DFT results

crystal & space group & case & functional & remark & result & expt. \\
\hline
yttrium indium sulfide YInS₃ & Cmc2₁ & lattice fixed to that of ScInS₃ & HSE06+D3(BJ) & - & min. optical phonon freq. at Γ (imag. as negative) 32.98 cm-1 & - \\
Sc2RuCo & Fm-3m & - & PBEsol+DMFT & - & largest paramagnetic-state d-shell local moment at long times 0.181 Bohr magnetons; largest unscreened (instantaneous) d-shell local moment 1.424 Bohr magnetons; quasiparticle mass renormalisation 1.195 & - \\
Sr-Cu-Sn compound SrCuSn & P6₃/mmc & - & optB88-vdW & - & cell volume per atom 27.8 Å³ per atom & - \\
Zn5Tl2S8 & I-4m2 & - & PET-OMat-S (machine-learned potential) & - & min. optical phonon freq. at Γ (imag. as negative) 38.94 cm-1; lattice thermal conductivity at 300 K, averaged over x, y and z 4.650 W/m·K; lattice thermal conductivity κ⊥ (normal to c) at 300 K 4.354 W/m·K; phonon thermal conductivity along the c-axis at 300 K 5.241 W/m·K; isotropic average of the lattice thermal conductivity tensor at 300 K in the absence of isotopic disorder 4.712 W/m·K & - \\
Ge₂TeSe₄S₂ & C2 & -2% axial strain in the [010] direction & LDA & - & cell volume per atom 22.2 Å³ per atom & - \\
potassium bismuth selenide KBiSe₂ & R3m & external pressure of 3 GPa & DD-RSH-CAM & - & computed bandgap 1.77 eV & KBiSe2 (R-3m) at ambient pressure: band gap 1.09 eV (powder, diffuse reflectance) \\
yttrium platinum germanide YPtGe & P6₃mc & - & LDA & - & cell volume per atom 18.8 Å³ per atom & - \\
hafnium platinum silicide HfPtSi & F4̄3m & external pressure of 2.5 GPa & SCAN+rVV10 & - & cell volume per atom 17.8 Å³ per atom & HfPtSi (Pnma) at ambient pressure: volume 15.91 Å³/atom (diffraction) \\
CaZnSe2 & R-3m & - & SG4 & - & min. optical phonon freq. at Γ (imag. as negative) 88.97 cm-1 & - \\
BiF3 & Cmcm & - & MACE-MPA-0+D3(BJ) (machine-learned potential) & - & min. optical phonon freq. at Γ (imag. as negative) 43.92 cm-1 & - \\
Ru-Rh-Al compound RuRh₂Al₃ & P4/mmm & - & TPSS & - & near-Fermi-level density of states (DOS, window half-width ≈ 0.2 eV) 0.269 states/eV per atom & - \\
Cd4Co & I4/m & - & SevenNet-l3i5 (machine-learned potential) & - & ΔHf 0.17 eV atom⁻¹ & - \\
barium silver silicide BaAg₂Si₂ & I4/mmm & lattice fixed to that of BaAg₂Ge₂ & LDA+SOC & - & near-Fermi-level density of states (DOS, window half-width ≈ 0.2 eV) 0.375 states/eV per atom & - \\
half-Heusler ZrPtPb & - & - & LDA & - & orientationally averaged effective hole mass (harmonic average) 0.320 m_e & - \\
tin germanide Sn₃Ge₅ & Amm2 & - & GGA-PBEsol & without LO-TO splitting & top zone-centre optical mode 242 cm-1 & - \\
cubic RbMgCl₃ & - & biaxial ε∥ = +1%, (110) plane & r²SCAN & - & min. optical phonon freq. at Γ (imag. as negative) 67.89 cm-1; average high-frequency dielectric constant 2.693; static refractive index n(0) averaged over directions 1.641 & - \\
MnCN₂ & P6̄m2 & lattice fixed to that of FeCN₂ & GGA-PBEsol & - & mean nearest-neighbour distance 1.458 Å; average of the 6 shortest interatomic distances from the Mn site 2.109 Å & - \\
Sr-Zn compound Sr₄Zn & I4/m & - & GGA-PBEsol & - & cell volume per atom 41.7 Å³ per atom & - \\
indium gallium aluminum nitride In₃GaAl₂N₆ & P3m1 & biaxial ε∥ = -1.2%, (0001) plane & AM05 & - & total energy per atom referenced to zero strain 3.806 meV/atom; ⟨σ∥⟩ (tension positive) -3.866 GPa & - \\
B₂Cl₃I₃ & P6̄ & - & LDA & doubtful: it relaxed to a cell whose proportions differ from the given one's by over 8% & bulk modulus B0 8 GPa & - \\
Cd₄SSeTe₂ & P4̄2m & [001]–[100] shear strain: +4.5% & Stillinger-Weber (force field) & without LO-TO splitting & top zone-centre optical mode 339 cm-1 & - \\
SnGeSi4 & I-4m2 & - & HSE & - & computed bandgap 0.86 eV & - \\
magnesium zinc tin oxide Mg₃Zn₃SnO₈ & C2/m & - & GGA-PBEsol & - & me* 0.25 m_e & - \\
BSiGeP & Cc & - & r2SCAN+SOC & doubtful: it includes the strain energy of another functional's geometry & mixing enthalpy with respect to I4̄2d BSi₂P and I4̄2d BGe₂P 0.734 meV/atom & - \\